Computed values

PtZnSn<sub>8</sub> in C222 by r2SCAN => mean atomic volume 24.7 A^3/atom
Sn<sub>2</sub>SbI in P-6m2 by PET-OMAD-S (machine-learned potential) => mean atomic volume 32.7 A^3/atom
TiS<sub>2</sub> in P-3m1, uniaxially strained by +0.75% along [11-20] by PBE+D3(BJ) => mean atomic volume 18.0 A^3/atom; vs experimental value: unstrained TiS2 (P-3m1): volume 19.14 Å³/atom (diffraction)
Ag in C2/m, +2.4% biaxial strain in the (001) plane by LDA => mean atomic volume 16.5 A^3/atom; vs experimental value: unstrained Ag (Fm-3m): volume 17.05 Å³/atom (293 K, diffraction)
Ta<sub>2</sub>TiC<sub>3</sub> in Immm by PBEsol => mean atomic volume 10.7 A^3/atom
filled skutterudite LaFe<sub>4</sub>P<sub>12</sub> by PBEsol => mean atomic volume 13.6 A^3/atom; vs experimental value: volume 14.13 Å³/atom (diffraction)
W<sub>3</sub>Nb<sub>2</sub> in Fmmm by PBE => mean atomic volume 16.8 A^3/atom
VW in I4<sub>1</sub>/amd, (001)-plane biaxial strain: -1.5% by PET-MAD-S 1.6 (machine-learned potential) => mean atomic volume 14.6 A^3/atom
W<sub>5</sub>Ge<sub>3</sub> in P6<sub>3</sub>/mcm, (0001)-plane biaxial strain: +0.75% by PET-MAD-S 1.6 (machine-learned potential) => mean atomic volume 15.4 A^3/atom
InGaN<sub>2</sub> in P6<sub>3</sub>mc, 8 GPa by GFN1-xTB (tight binding) => mean atomic volume 13.0 A^3/atom
La2WO6 in I-42m, -1% biaxial strain in the (001) plane by CHGNet 0.3.0 (machine-learned potential) => mean atomic volume 16.8 A^3/atom; vs experimental value: unstrained La2WO6 (Pmn21): volume 15.04 Å³/atom (298 K, diffraction)
Mg<sub>2</sub>AsI in R3m, uniaxially strained by +3% along [11-20] by SCAN => mean atomic volume 32.0 A^3/atom
Hf<sub>2</sub>WCrN<sub>2</sub> in P4mm by PBE => mean atomic volume 12.6 A^3/atom
In<sub>2</sub>AlAs<sub>3</sub> in Cc by PBEsol => mean atomic volume 26.3 A^3/atom
Sr<sub>2</sub>CuO<sub>3</sub> in Immm, uniaxially strained by +1.5% along [010] by PBE => mean atomic volume 15.0 A^3/atom; vs experimental value: unstrained Sr2CuO3 (Immm): volume 14.54 Å³/atom (diffraction)
Ti2Co2Cd in P4/mbm by PBE => mean atomic volume 14.6 A^3/atom
In<sub>3</sub>AlN<sub>4</sub> in Cm by r2SCAN => mean atomic volume 14.2 A^3/atom
Ag<sub>2</sub>InGaTe<sub>4</sub> in Ama2 by PBE => mean atomic volume 33.6 A^3/atom
MgCdZn<sub>2</sub>O<sub>4</sub> in Pm, uniaxially strained by -1% along [001] by LDA => mean atomic volume 12.4 A^3/atom
MgV<sub>2</sub>O<sub>4</sub> in I4<sub>1</sub>/amd, (001)-plane biaxial strain: -0.5% by PBEsol => mean atomic volume 10.3 A^3/atom; vs experimental value: unstrained MgV2O4 (Fd-3m): volume 10.66 Å³/atom (diffraction)
NaBiTi<sub>2</sub>O<sub>6</sub> in R3 by PET-MAD-S 1.6 (machine-learned potential) => mean atomic volume 11.8 A^3/atom
MgZn<sub>5</sub>O<sub>6</sub> in Cm, (001)-plane biaxial strain: -2.25% by PBEsol => mean atomic volume 11.6 A^3/atom
SiC in Amm2, +2% biaxial strain in the (001) plane by PBE => mean atomic volume 11.5 A^3/atom; vs experimental value: unstrained SiC (24-layer polytype, R3m): volume 10.37 Å³/atom (diffraction)
K2LiLuCl6 in R-3m by MACE-MPA-0 (machine-learned potential) => mean atomic volume 27.8 A^3/atom